Calculated properties

When CdTiO3 (space group Pna21) is calculated with HSE06, the computed E_g^dir is 3.820 eV. Measurements on CdTiO3 (Pnma) find a band gap of 2.8 eV (powder, diffuse reflectance).

We ran MACE-MPA-0 (machine-learned potential) on LuY3Te2SeS (space group Pm, monoclinic) and found that its E_form is -1.6 eV atom⁻¹.

We ran PBEsol on NaRbPo (space group P4/nmm, tetragonal) and found that its computed E_g^dir is 1.246 eV.

When PtTeO (space group P4/mmm, tetragonal) is calculated with PBEsol, the aggregate shear-wave velocity V_S is 1.912 km/s and the Debye temperature from elastic constants is 249.7 K.

When C10H18Br2N4S2Sn (space group P-1, triclinic) (-2.4% uniaxial strain along [010]) is calculated with optB88-vdW (remark: doubtful: the cells may differ in a second way, such as a distortion that only some of them made, so their differences needn't come from the stated change), the hole effective mass (harmonic mean over directions) is 4.479 mₑ.

We ran r²SCAN+rVV10 on C28H22O2S4 (space group P21/c, monoclinic) (at 1 GPa) and found that its computed energy band gap is 1.1 eV.

When CH6BF4N3 (space group R3m, rhombohedral) is calculated with PBEsol+D3(BJ), the lowest optical phonon frequency at Γ (imaginary shown as negative) is 86.17 cm^-1.

We ran HSE06 on Pb2MnNSb (space group P4/mmm) (on the lattice of Pb2CaNSb) and found that its computed energy band gap is 0.0 eV.

When ZnMnIn2F6 (space group Fm-3m, cubic) is calculated with PBEsol, the E_form is -2.0 eV atom⁻¹.

We ran PBEsol on ScCs2Cl5 (space group P4/mmm, tetragonal) and found that its computed E_g^dir is 3.553 eV.

When CrNi6Sn (space group P4/mmm) (+2% uniaxial strain along [001], other dimensions held) is calculated with PBEsol, the electronic DOS in a window of about ±0.2 eV centered on the Fermi energy is 0.940 states/eV per atom, the spin polarisation near the Fermi level is 61.36 %, the maximum spin magnetic moment on a single atom is 1.740 μ_B, the MCA energy (positive for easy-axis anisotropy) is 0.010 meV per atom, the K_MCA (> 0 for an easy axis) is 0.135 MJ/m³ and the orbital magnetic moment of the most magnetic element is 0.006 μ_B.

When Mg6Te5Se (space group C2/m) (-2.4% uniaxial strain along [010]) is calculated with LDA, the computed E_g^dir is 0.590 eV.

We ran HISS on Hf2ZrCo (space group Cmc21) (-2.4% uniaxial strain along [100]) and found that its computed energy band gap is 0.0 eV.

We ran SevenNet-l3i5 (machine-learned potential) on Zn6Se4TeS (space group C222, orthorhombic) and found that its lowest optical phonon frequency at Γ (imaginary shown as negative) is 58.02 cm^-1.

When CaYCo2Ga (space group Imm2) is calculated with HISS (remark: doubtful: it relaxed to a cell whose proportions differ from the given one's by over 8%), the average volume per atom is 18 Å3/atom.

When Ge2BiNbO6 (space group R3, rhombohedral) is calculated with HSE06, the electron band mass is 1.63 mₑ.

When Co3VB2 (space group P6/mmm, hexagonal) is calculated with HSE06, the electronic DOS in a window of about ±0.2 eV centered on the Fermi energy is 0.412 states/eV per atom.

We ran r2SCAN on GeSiO4 (space group Cmmm, orthorhombic) and found that its polycrystalline shear modulus in the Voigt-Reuss-Hill approximation is 183.3 GPa, its aggregate Young's modulus Y (VRH) is 452.1 GPa, its ν_H is 0.234, its polycrystalline P-wave velocity is 9.929 km/s and its aggregate shear-wave velocity V_S is 5.855 km/s.

When Co3Rh2 (space group I4/mmm, tetragonal) is calculated with r2SCAN, the net magnetization is 1.5 μ_B/atom.

When Al4Cr3 (space group I4/mmm, tetragonal) (-2.4% biaxial strain in the (001) plane, other dimensions held) is calculated with PBEsol, the electronic DOS in a window of about ±0.2 eV centered on the Fermi energy is 0.490 states/eV per atom, the spin polarisation near the Fermi level is -10.24 %, the maximum spin magnetic moment on a single atom is 1.767 μ_B, the MCA energy (positive for easy-axis anisotropy) is 0.020 meV per atom, the K_MCA (> 0 for an easy axis) is 0.256 MJ/m³ and the orbital magnetic moment of the most magnetic element is 0.001 μ_B.

When MnCaF6 (space group R-3, rhombohedral) is calculated with HSE06 (remark: doubtful: it relaxed to a cell whose proportions differ from the given one's by over 8%), the net magnetization is 0.4 μ_B/atom.

We ran PET-OMat-S (machine-learned potential) on Ca6Fe2O (space group Fm-3m) and found that its average volume per atom is 28 Å3/atom.

We ran WC on K2AgAuSe2 (space group P-6m2) (on the lattice of K2AgAuTe2) and found that its computed energy band gap is 0.0 eV.

We ran r2SCAN on Ni2TaZn (space group P4/mmm, tetragonal) (on the lattice of MgTaNi2) and found that its average nearest-neighbor distance is 2.639 Å and its avg. NN distance at the Zn site (14 neighbors) is 2.908 Å.